r2SCAN+rVV10 run on Cu2MgGeTe3S(010) slab (space group Cm), against: water finished: semilocal IP = 5.28 eV, electron affinity Eea calculated with a semilocal XC functional = 4.64 eV
r2SCAN run on Ga2GeO5 (space group P-1) finished: energy gain upon hole self-trapping = 0.683 eV, self-trapped hole (STH) level above Ev = 1.87 eV
r2SCAN+rVV10 run on Ca3PbS4 (space group Pm-3m) finished: atomic volume = 23.9 Å3/atom
r2SCAN run on TaFeSi2 (space group Immm) finished: shear modulus μ = 132 GPa, E-modulus = 328 GPa
r2SCAN run on trisodium vanadate (space group I-42m) finished: net magnetization = 0.00 μB per atom
r2SCAN run on RuSi15C16 (space group Cm) finished: B0 = 226 GPa
r2SCAN run on La2Sn2SiO9 (space group C2/m) finished: net magnetization = 0.00 μB per atom
r2SCAN+rVV10 run on MgCl2·2H2O (space group C2/m) finished: formation enthalpy = -1.51 eV per atom; vs observed: formation enthalpy = -1280 kJ/mol for MgH4(ClO)2 (298.15 K, solution calorimetry)
r2SCAN run on CdPtRh2O6 (space group Cmmm) finished: atomic volume = 11.4 Å3/atom
r2SCAN run on TbNiGa4 (space group Cmcm) finished: B0 = 99 GPa
r2SCAN run on SrNi2Ge2(102) slab (space group I4/mmm), nonmagnetic calculation finished: E_surf = 1.01 J/m^2
RPBE run on Sc6GeS5 (space group C2/m), (10-1) surface finished: adsorption energy of intact N2 (RPBE) = -0.18 eV